Calculated properties

Task: estimate the r2SCAN+D3(BJ)-ATM result for Cd3In3P3SeS2 (space group Cm).
Answer: E_form -0.58 eV atom⁻¹

Task: estimate the hybrid DFT (HSE06) result for orthorhombic AlMnF₅ (space group Immm, No. 71) (+2.4% biaxial strain parallel to (100)).
Answer: cell volume per atom 12.8 Å³/atom
As measured, unstrained AlMnF5 (Cmcm) has a volume of 12.03 Å³/atom (diffraction).

Q: What does MACE-MPA-0 (machine-learned potential) give for tetragonal ordered ZrCuAgIn₀.₅Al₀.₅ (space group P4̄m2, No. 115)?
A: The B_0 is 123 GPa.

Task: estimate the hybrid DFT (HSE06) result for tetragonal ZnAu₅Sr (space group I4̄m2, No. 119) (remark: doubtful).
Answer: density of electronic states g(E) within roughly 0.2 eV on either side of the Fermi level 0.348 states/eV per atom

Q: What does rSCAN give for tetragonal ordered LiIn₀.₅Al₀.₅Se₂ (space group I4̄, No. 82) (remark: doubtful: it includes the strain energy of another functional's geometry)?
A: The E_form is -1.17 eV atom⁻¹.

Task: estimate the DFT (r2SCAN) result for tetragonal ordered Mg₀.₆Zn₀.₄Te (space group I4̄m2, No. 119) (remark: without LO-TO splitting).
Answer: highest-frequency Γ mode without LO–TO splitting 298 1/cm

Task: estimate the hybrid DFT (HSE06) result for rhombohedral LiNa₅O₆ (space group R32, No. 155).
Answer: E_form -1.05 eV atom⁻¹

Task: estimate the vdW-DF3-opt1 result for tetragonal ordered Cs₀.₅Rb₀.₅MgP (space group P4mm, No. 99).
Answer: cell volume per atom 27.0 Å³/atom

Task: estimate the DFT (r2SCAN) result for monoclinic SnMg₂S₃O (space group Cm, No. 8).
Answer: E_form -1.28 eV atom⁻¹

Task: estimate the hybrid DFT (HSE06) result for monoclinic Tl₂LaAcSe₂S₂ (space group P2/m, No. 10).
Answer: calculated band-gap energy 2.57 eV

Q: What does DFT (PBEsol) give for rhombohedral SnNa₂TeO₆ (space group R3, No. 146)?
A: The calculated smallest valence-to-conduction band gap at the same k-point is 2.705 eV.

Q: What does HSE03 give for monoclinic TlNa₂KCl₄ (space group P2/m, No. 10)?
A: The calculated band-gap energy is 4.45 eV.

Q: What does r2SCAN+rVV10 give for orthorhombic Sn₂Pd (space group Pnnm, No. 58)?
A: The cell volume per atom is 22.3 Å³/atom.
As measured, Sn2Pd (I41/acd) has a volume of 21.37 Å³/atom (diffraction).

Task: estimate the DFT-LDA result for rhombohedral ordered Mg₀.₇₅Cd₀.₂₅O (space group R3̄m, No. 166).
Answer: B_0 166 GPa

Q: What does DFT (r2SCAN) give for tetragonal TiCdBaSe₄ (space group P4/nbm, No. 125) (at the lattice parameters of BaZnTiSe₄) (remark: without LO-TO splitting)?
A: The highest-frequency Γ mode without LO–TO splitting is 352 1/cm.

Q: What does DFT (r2SCAN) give for rhombohedral Al₄InN₂P₃ (space group R3m, No. 160) (+2% biaxial strain parallel to (101̄0))?
A: The lattice parameter a is 3.628 angstrom, the c lattice constant is 45.76 angstrom, the ρ is 3.228 g/cc, the average nearest-neighbor distance is 2.114 angstrom, the shortest N nearest-neighbour distance is 1.889 angstrom and the longest N–X distance (X = first-shell neighbor) is 1.903 angstrom.